| formula | symmetry | case | functional | volume [Å³ per atom] | measured |
|---|---|---|---|---|---|
| niobium vanadium nitride Nb3VN5 | #8 | - | MACE-MPA-0 (machine-learned potential) | 10.9 | - |
| Pb5ZnSTe5 | #156 | - | r2SCAN-L | 40.7 | - |
| Mg3Zn4Te7 | Cm | - | hybrid DFT (HSE06) | 31.0 | - |
| ordered Mg0.2Cd0.4Zn0.4O | #119 | -1.6% (001) biaxial strain | DFT (r2SCAN) | 13.4 | - |
| intermetallic CaYCu2Ga4 | #38 | - | DFT (r2SCAN) | 17.8 | - |
| intermetallic Zr5Al3 | #140 | - | DFT-PBEsol | 20.0 | - |
| copper selenide CuSe | #160 | - | PBEsol+D3(BJ) | 18.9 | CuSe (P63/mmc): volume 19.31 Å³/atom (diffraction) |
| strontium copper tin germanide SrCuSn2Ge | #107 | - | PET-OMat-S (machine-learned potential) | 24.5 | - |
| TiV3S2Se4Te2 | #156 | - | r2SCAN+D3(BJ) | 21.0 | - |
| intermetallic ScPt2Co | #123 | - | vdW-DF2 | 16.5 | - |
| intermetallic Ag5Al4 | #71 | +1.2% (010) biaxial strain | DFT-PBEsol | 16.2 | - |
| La2Fe2CoPtB4 | #21 | uniaxial [001] strain of +0.75% | DFT (r2SCAN) | 14.2 | - |
| γ-Ni2SiO4 | - | +3% (001) biaxial strain | MACE-MPA-0 (machine-learned potential) | 10.0 | unstrained Ni2SiO4 (Fd-3m): volume 9.30 Å³/atom (293 K, diffraction) |
| barium aluminum titanium oxide BaAl2Ti2O8 | #147 | - | DFT (r2SCAN) | 16.4 | - |
| scandium indium telluride ScInTe3 | #36 | uniaxial [100] strain of -3% | MACE-MPA-0+D3(BJ) (machine-learned potential) | 31.8 | - |
| RuAl2 | I4/mmm | - | WC | 13.8 | - |